At the Buckingham (force field) level, TiO2 in P6422 (-3% biaxial strain in the (0001) plane) shows an average volume per atom of 21.0 Å³ per atom. As measured, unstrained TiO2 (P42/mnm) has a volume of 10.40 Å³/atom (diffraction).
At the WC level, Cs2PdI6 in No. 139 (+1% biaxial strain in the (001) plane) shows a calculated E_g (direct) of 0.525 eV.
According to PBE+U, AgCoTi2F11 in No. 12 has a total magnetic moment per atom of 0.20 μB/atom.
At the MACE-MPA-0 (machine-learned potential) level, InGaSeTe in No. 69 shows a formation enthalpy of -0.41 eV atom⁻¹.
At the PBE level, In3Ga2Al3N8 in P3m1 (+1.2% uniaxial strain along [11-20]) shows an E_strain of 1.184 meV atom⁻¹ and a longitudinal stress in uniaxial tension (+) or compression (−) of 2.514 GPa.
According to PBE, Zr4CoPt15 in No. 123 has a largest single-site spin moment (m_max) of 1.960 Bohr magnetons.
At the GW (G₀W₀@PBE) level, 2H-CuScO2 shows a calculated E_g (direct) of 3.590 eV. In experiments on CuScO2 (3-layer polytype, R-3m), the optical gap is 3.88 eV (powder, UV-vis absorption spectra).
At the PBEsol level, face-centered cubic Co (-1.2% biaxial strain in the (001) plane) shows a total magnetic moment per atom of 1.61 μB/atom. When unstrained Co (fcc, Fm-3m) is measured, the saturation moment per atom is 1.7 μB (approximate value).